rVV10 gives the UAu2 (10-10) surface in P6/mmm (12.4 Å thick) (remark: not the ground state) a net spin moment of 1.02 μB per atom.

DFT (PBEsol) gives Ga4TiO8 in P-1 (remark: doubtful: it relaxed to a cell whose proportions differ from the given one's by over 8%) a calculated largest spacing between adjacent energy levels near the Fermi level of 2.505 eV and a calculated energy gap between occupied and unoccupied states of 2.505 eV.

revTPSS predicts that Sn3GeC4 in P-43m has an E_f of 0.60 eV/atom.

r2SCAN+D3(BJ) gives Sr4Ag in I4/m a V/N of 43.8 Å³ per atom.

DFT (PBEsol) predicts that a neutral palladium-site vacancy in a sheet of palladium dichloride (36-atom host supercell) has an electron affinity (EA) of 6.15 eV.

MACE-MPA-0 (machine-learned potential) gives Pd3Si in I-4 an incompressibility of 160 GPa.

r2SCAN+SOC gives a neutral native tantalum interstitial in Ba3Sc2TaO9 in P-3m1 (vs. pure elements, 30 atoms/cell) an E_f of 1.16 eV.

r2SCAN+SOC predicts that a neutral In-on-Al antisite (site 2 of 4) in In2Al2N3P in Pm (32-atom cell, from the pure elements) (remark: doubtful: it includes the strain energy of another functional's geometry) has an E_f of 2.79 eV.

DFT (PBEsol) predicts that a neutral sulfur-site vacancy (6-fold site) in a sheet of CaBi2S4 (28-atom host supercell) (remark: doubtful) has an electron affinity (EA) of 5.18 eV.

r2SCAN meta-GGA predicts that Fe2Ni12AlGa in I4/mmm has a net spin moment of 0.77 μB per atom.

r2SCAN+D3(BJ) gives selenium-site tin in zinc(II) selenide (1 out of 16) a total spin moment per cell of 2 μB and a highest spin magnetic moment among all atomic sites of 0.393 μB.

As measured, SiC (4H, P63mc) has an electron affinity of 3.7 eV. DFT-LDA gives a freestanding sheet of silicon carbide in R3m (N = 3 layers) (remark: doubtful) an electron affinity (EA) of 3.21 eV.

In the lab, In0.5Al0.5P (zincblende random alloy, F-43m) shows a smallest direct gap of 2.6 eV (film, low-temperature optical absorption). DFT-LDA gives InAlP2 in P-4m2 a calculated largest spacing between adjacent energy levels near the Fermi level of 1.488 eV and a calculated energy gap between occupied and unoccupied states of 1.488 eV.

DFT-LDA gives neutral antisite tungsten on the ruthenium sublattice in WRuCo2 in P4/mmm (32-atom host supercell) a density of electronic states g(E) within roughly 0.4 eV on either side of the Fermi level of 0.902 states/eV per atom.

DFT (PBEsol) gives silver-site cadmium in Au2Ag in Fddd (1 out of 8) a substitutional energy of -0.41 eV.

WC predicts that indium-site cadmium (6-fold site) in barium indate in Pmm2 (doped with 12.5% cadmium) (remark: doubtful) has a total spin moment per cell of 0.000 μB and a highest spin magnetic moment among all atomic sites of 0.000 μB.

HSE03+SOC predicts that the Rb2TaF2Br4 (110) surface in C2/m (17.8 Å thick) has a calculated E_gap of 0.00 eV.

optPBE-vdW predicts that the CaNiGa2 (001) surface in Cmcm (10.3 Å thick) has a calculated E_gap of 0.00 eV.

r2SCAN+D3(BJ)-ATM gives silicon-site indium in Hf2TiSiO8 in I-4m2 (1 out of 4) a total spin moment per cell of 1 μB and a highest spin magnetic moment among all atomic sites of 0.108 μB.

rev-vdW-DF2 predicts that HfNi2Si2 in I4/mmm has a density of electronic states g(E) within roughly 0.4 eV on either side of the Fermi level of 0.554 states/eV per atom.

TM gives Sc4Hf3TaN8 in R-3m a density of electronic states g(E) within roughly 0.4 eV on either side of the Fermi level of 0.249 states/eV per atom.

r2SCAN meta-GGA gives Zn7Al in I4/mmm a V/N of 14.6 Å³ per atom.

r2SCAN meta-GGA predicts that MnAu8Cu2 in C2/m has a V/N of 16.3 Å³ per atom.

HSE06 hybrid DFT gives a (110)-oriented film of Ta4Rh (t_film ≈ 10 Å, surface ∥ parent {310}_cubic, outermost Ta → Ti) an E_vac − E_F of 3.73 eV.